Calculated properties

When rutile MgF<sub>2</sub> [P4<sub>2</sub>/mnm] (at 2 GPa) is calculated with HSE06@PBE, the calculated VBM–CBM gap is 9.43 eV. In the lab, MgF2 (P42/mnm) at ambient pressure shows a band gap of 12.4 eV (reflectance).
When BaCO<sub>3</sub> [R3m] (uniaxial strain ε = +3% along [0001]) is calculated with r2SCAN, the cell parameter a is 5.334 Å, the volumetric mass density is 4.321 g/cc, the average nearest-neighbor distance is 1.583 Å, the minimum distance from O to its nearest neighbors is 1.294 Å and the longest O bond length in the first coordination shell is 1.294 Å. As measured, unstrained BaCO3 (Pnma) has a density of 4.3 g/cm³ (288 K).
When PdCuSnSb [P3m1] (at the lattice parameters of PdAuSnSb) is calculated with PBEsol, the average nearest-neighbor distance is 2.772 Å and the Cu-site bond length averaged over the 8 nearest neighbours is 2.797 Å.
We ran PBEsol on ordered Ge<sub>0.25</sub>Si<sub>0.75</sub> [P-4m2] and found that its θ<sub>D</sub> from elastic constants is 520.5 K.
We ran PBE on hcp Ti and found that its average volume per atom is 17.4 Å3/atom. As measured, it has a volume of 17.64 Å³/atom (diffraction).
When beta-Y2Si2O7 [C2/m] is calculated with LDA, the average volume per atom is 12.6 Å3/atom. When it is measured, the volume is 12.92 Å³/atom (280 K, diffraction).
When GaAl<sub>2</sub>N<sub>3</sub> [P-3m1] is calculated with PBE0@PBE, the calculated E<sub>g</sub>^dir is 6.194 eV. As measured, GaAl2N3 (alloy, P63mc) has a band gap of 4.87 eV (film, optical transmittance and reflectance).
We ran LDA on HgZnS2 [P63mc] (remark: doubtful: it includes the strain energy of another functional's geometry) and found that its formation energy from the elements is -0.55 eV atom⁻¹.
When ordered ZnS<sub>0.5</sub>Se<sub>0.5</sub> [P3m1] (under biaxial strain of +1.6% in the (0001) plane) is calculated with PBEsol, the stiffness matrix element C33 is 127.3 GPa, the stiffness matrix element C44 is 25.97 GPa, the strain energy per atom is 3.739 meV atom⁻¹, the average of the two in-plane principal stresses (tension taken as positive) is 2.153 GPa, the ν<sub>H</sub> is 0.299 and the polycrystalline longitudinal sound velocity is 4.712 km/s.
We ran PET-MAD-S 1.6 (machine-learned potential) on marcasite-type RuP2 [Pnnm] and found that its average volume per atom is 14.6 Å3/atom. When it is measured, the volume is 14.42 Å³/atom (diffraction).
We ran revPBE+D3(BJ) on ordered In<sub>0.5</sub>Al<sub>0.5</sub>N [R3m] (under biaxial strain of -1.5% in the (0001) plane) and found that its orientationally averaged effective hole mass (harmonic average) is 0.393 mₑ.
When GaAl2P2Sb [P3m1] is calculated with LDA (remark: doubtful: it includes the strain energy of another functional's geometry), the formation energy from the elements is -0.36 eV atom⁻¹.
We ran PBE on Al<sub>3</sub>Pb [Pm-3m] (remark: doubtful: the cell and its end members may not have kept one structure) and found that its ΔH<sub>mix</sub> from the Fm-3m end members Pb and Al is 299.4 meV atom⁻¹.
We ran PBE on zinc-blende GaP [F-43m] (under biaxial strain of +1.6% in the (001) plane) and found that its conduction-band effective mass is 0.09 mₑ. Experimentally, unstrained GaP (F-43m) has an electron mass of 0.34 m_e (minimum on [100] axis, liquid-helium temperature).
When BaHg [Pm-3m] is calculated with PET-OMAD-S (machine-learned potential), the average volume per atom is 34.3 Å3/atom.
When ordered AlAs<sub>0.5</sub>Sb<sub>0.5</sub> [P-4m2] (under biaxial strain of +2% in the (001) plane) is calculated with PBEsol, the strain perpendicular to the (001) plane is -2.045 %.
When antifluorite Mg<sub>2</sub>Si is calculated with PBEsol (remark: doubtful: the gap is so narrow that the bands may be crossed or inverted), the calculated E<sub>g</sub>^dir is 1.887 eV. When it is measured, the smallest direct gap is 2.17 eV (roughly, at 77 K, by reflectivity).
We ran PBEsol on Mg2ZnTe3 [I-4m2] and found that its volumetric mass density is 4.360 g/cc, its average nearest-neighbor distance is 2.717 Å, its cell parameter a is 4.452 Å and its Mg-site bond length averaged over the 4 nearest neighbours is 2.776 Å.
When cubic VFeSb is calculated with r2SCAN, the average volume per atom is 15.9 Å3/atom.
We ran PET-OMat-S (machine-learned potential) on MgCu2-type ZrV<sub>2</sub> (remark: without LO-TO splitting) and found that its top zone-centre optical mode is 249 cm⁻¹.
When ScBi [Fm-3m] (on the lattice of ScSb) is calculated with PBEsol, the mean density of states in a window of roughly ±0.2 eV centred on E<sub>F</sub> is 0.194 states/eV per atom, the mean Fermi speed is 6.887 10⁵ m/s, the Hill shear modulus is 38.53 GPa, the Hill-averaged Young's modulus is 100.5 GPa, the stiffness matrix element C11 is 202.0 GPa and the stiffness matrix element C12 is 27.37 GPa.
We ran PBE on ordered Sc<sub>0.5</sub>In<sub>0.5</sub>N [P-4m2] (uniaxial strain ε = +2.4% along [001]) and found that its average volume per atom is 15.4 Å3/atom.
When Sr<sub>3</sub>Al<sub>2</sub>Si<sub>2</sub> [Immm] is calculated with SCAN (remark: doubtful: it includes the strain energy of another functional's geometry), the formation energy from the elements is -0.47 eV atom⁻¹.
When ScYAl<sub>2</sub>N<sub>4</sub> [R3m] is calculated with PBEsol (remark: doubtful: the gap is so narrow that the bands may be inverted), the conduction-band effective mass is 0.30 mₑ.